Simulation summary

[PET-OMat-S (machine-learned potential)] Pb3S2Te [Cmmm]: max. Γ phonon freq. (computed cell) = 190.2 1/cm, ΔE relative to the I4/mmm configuration = 7.993 meV atom⁻¹
[EAM (force field)] γ′-TaCo3, +1.5% biaxial strain in the (111) plane: cell volume per atom = 12.6 Å3/atom; vs lab value: unstrained TaCo3 (Pm-3m): volume 12.36 Å³/atom (diffraction)
[MEAM (force field)] 15R-silicon carbide, +1% biaxial strain in the (0001) plane, other dimensions held: total energy per atom referenced to zero strain = 3.941 meV atom⁻¹, direction-averaged in-plane stress σ_ip (positive for tension) = 5.995 GPa
[r²SCAN] defect chalcopyrite mercury gallium selenide [No. 82], -2% biaxial strain in the (110) plane: effective mass of electrons = 0.14 m0
[GGA-PBEsol] IrCo2Cu2Al10 [No. 99], +1% biaxial strain in the (001) plane (remark: doubtful): direction-averaged in-plane stress σ_ip (positive for tension) = 2.073 GPa
[HSE] Cs2HfPCl [No. 187] (remark: doubtful: the gap is so narrow that the bands may be crossed or inverted): calculated energy gap = 0.11 eV
[GW (G0W0 from PBE)] PbTe [Cmcm]: calculated energy gap = 0.82 eV; vs lab value: PbTe (Fm-3m): band gap 0.3 eV (298 K)
[PBE+U] NaCo2Ga3O8 [No. 53]: formation energy = -1.84 eV per atom
[EAM (force field)] AgCuAu [No. 107], at 16 GPa: cell volume per atom = 13.9 Å3/atom
[GGA-PBEsol] Ni2GeSi [No. 31]: unit-cell edge length a = 3.362 Å, b-axis lattice constant = 5.257 Å, cell parameter along the c axis = 5.642 Å, density = 7.264 g/cc, ⟨d_NN⟩ = 2.295 Å, d_min(Si–first shell) = 2.256 Å
[SevenNet-0 (machine-learned potential)] SnGeO4 [No. 65]: cell volume per atom = 11.1 Å3/atom
[CHGNet 0.3.0 (machine-learned potential)] Ag5Zn8 [No. 217], +3% uniaxial strain along [111], other dimensions held: total energy per atom referenced to zero strain = 3.818 meV atom⁻¹, uniaxial stress (tension positive) = 2.309 GPa
[GW (G0W0 from PBE)] cubic perovskite strontium titanate, +3% uniaxial strain along [001]: calculated energy gap = 3.07 eV; vs lab value: unstrained SrTiO3 (Pm-3m): band gap 3.2 eV (298 K)
[r²SCAN] Cs2SnBrClI4 [No. 107]: calculated energy gap = 0.76 eV
[PBE+D3(BJ)] Al5P2As3 [No. 160], +1% biaxial strain in the (0001) plane, other dimensions held: effective mass of electrons = 0.35 m0
[r²SCAN] PtSe2, sheet, on the lattice of HfSe2: calculated E_g (direct) = 1.630 eV
[LAK] TiTaRe2 [No. 47]: density of electronic states g(E) within roughly 0.2 eV on either side of the Fermi level = 0.459 states/eV per atom, mean Fermi speed = 6.173 10⁵ m/s
[DFT-LDA] ScBN2 [No. 164] (remark: doubtful: it includes the strain energy of another functional's geometry): formation energy = -0.70 eV per atom
[r²SCAN] Li2NbOsO6 [No. 146], -2.4% biaxial strain in the (0001) plane, other dimensions held: net magnetic moment μ = 0.30 μ_B/atom
[HSE03] SnSSe, 2D slab: valence band maximum below the vacuum level = 6.62 eV
[GGA-PBE] Mg3Y2As4 [P-43m], +1.5% biaxial strain in the (001) plane: static relative permittivity = 12.2
[GW (G0W0 from PBE)] Al2SeS [No. 164], on the lattice of Ga2SeS: calculated energy gap = 1.93 eV
[GGA-PBEsol] SiGe5N8 [No. 6], +2.4% biaxial strain in the (001) plane: effective mass of electrons = 0.26 m0
[GGA-PBE] WMoGeSi3 [Amm2]: unit-cell edge length a = 4.604 Å, b-axis lattice constant = 4.601 Å, cell parameter along the c axis = 7.969 Å, density = 8.591 g/cc, ⟨d_NN⟩ = 2.622 Å, d_min(Mo–first shell) = 2.642 Å
[PET-OMat-S (machine-learned potential)] Ba2FeTe3 [No. 174]: lowest zone-center optical phonon frequency (negative if imaginary) = -26.47 1/cm
[AM05] In2PAs [No. 216] (remark: doubtful: the gap is so narrow that the bands may be crossed or inverted): calculated E_g (direct) = 0.140 eV
[r²SCAN] cubic HfO2 [Fm-3m]: effective mass of electrons = 0.86 m0
[GGA-PBEsol] PtFe3SiS2 [No. 166]: cell volume per atom = 13.6 Å3/atom
[PET-MAD-S 1.6 (machine-learned potential)] Cu2SnS3 [Cc], -3% biaxial strain in the (001) plane: total energy per atom referenced to zero strain = 15.67 meV atom⁻¹, direction-averaged in-plane stress σ_ip (positive for tension) = -4.240 GPa
[GGA-PBE] YGa2AlN4 [No. 6]: calculated energy gap = 1.37 eV
[r2SCAN+rVV10] L10 CoPt [No. 123] (remark: doubtful: it includes the strain energy of another functional's geometry): relative energy E_rel vs. the CsCl-type polymorph = -107.2 meV atom⁻¹
[r²SCAN] Ba5V2BiO10 [No. 8]: calculated lowest unoccupied minus highest occupied band energy on the Brillouin-zone sampling grid (can exceed the band gap, 0 if smaller than 0.1 eV) = 0.41 eV